- beta-TaNO [P21/c], -4.5% biaxial strain in the (001) plane: HSE06@PBE calculated band gap Eg 2.62 eV; vs experimental value: unstrained TaNO (P21/c): optical gap = 2.4 eV (at an unstated temperature, by diffuse reflectance)